Crystal  observed  Method  Volume per atom [Å3/atom]
cubic SrNbO3  SrNbO3 (Pnma): volume = 13.07 Å³/atom (diffraction)  r²SCAN  13.2